hexagonal Ni3Sn was studied in SevenNet-l3i5 (machine-learned potential), where its formation energy from the elements equals -0.2 eV/atom. In experiments on it, the formation enthalpy is -93.8 kJ/mol.